First-principles data

GGA-PBE predicts that the (100) surface of orthorhombic PdSe2 [Pbca] (9.5 Å film) has a surface energy γ of 0.22 J/m2.
GGA-PBE predicts that MoVN₂ [P6₃/mmc] has a density of states N(E) averaged over approximately EF ± 0.4 eV of 0.305 states/eV per atom.
r2SCAN meta-GGA predicts that the (001) surface of PtSn4 [Ccce] (9.6 Å film) has a density of states N(E) averaged over approximately EF ± 0.2 eV of 0.505 states/eV per atom.
GGA-PBEsol gives La₈O₄SeS₇ [P1] a heat of formation of -2.72 eV atom⁻¹.
PW91 predicts that the neutral Si vacancy (site 8 of 9) in Ge₂Si₉C [P3m1] (48-atom cell, chemical potentials of the pure elements) (remark: doubtful: it includes the strain energy of another functional's geometry) has a formation energy E_f of 1.52 eV.
HSEsol gives a neutral Ga-on-Al antisite (site 3 of 3) in Al3GaO6 [Cm] (30-atom cell) a computed max. energy gap near EF of 5.487 eV and a computed electronic gap between occupied and empty levels of 5.487 eV. Experiment gives Al3GaO6 (alloy, R-3c) a band gap of 7.88 eV (film, XPS energy-loss onset).
GGA-PBEsol gives substitutional C on the N site (next to 1 Hf, 1 Ti and 4 Zr) in ordered Hf₀.₂Zr₀.₄Ti₀.₄N [Cm] (1 in every 15 substituted) an energy of substitution of 1.86 eV.
GGA-PBEsol gives neutral interstitial B in europium hexaboride [Pm-3m] (in the europium-rich limit, using a cell of 28 atoms) a formation energy E_f of 4.31 eV.
r2SCAN+rVV10 predicts that TiNi₂Zn₂SiO₈ [Imm2] has a total magnetic moment per atom of 0.29 μB/atom.
PW91 predicts that the (11-20) surface of Mg2Zn3S3Se2 [R3m] (5.9 Å film) has an electron affinity (EA) of 2.98 eV.
r2SCAN meta-GGA predicts that a neutral Ga-on-In antisite defect in ordered In₀.₂₅Ga₀.₂₅Al₀.₅N [P-42m] (32-atom cell, chemical potentials of the pure elements) has a formation energy E_f of -1.45 eV.
GGA-PBE predicts that PbGeSi₆C₆Sn₂ [Pm] has a mean atomic volume of 15.2 A^3/atom.